Calculated properties

Task: estimate the PET-MAD-S 1.6 (machine-learned potential) result for rutile TiO2 (space group #136).
Answer: volume 10 Å³/atom
In the lab, TiO2 (P42/mnm) shows a volume of 10.38 Å³/atom (diffraction).

Task: estimate the DFT-PBE result for SrCaZr2O6 (space group I-42m).
Answer: volume 14 Å³/atom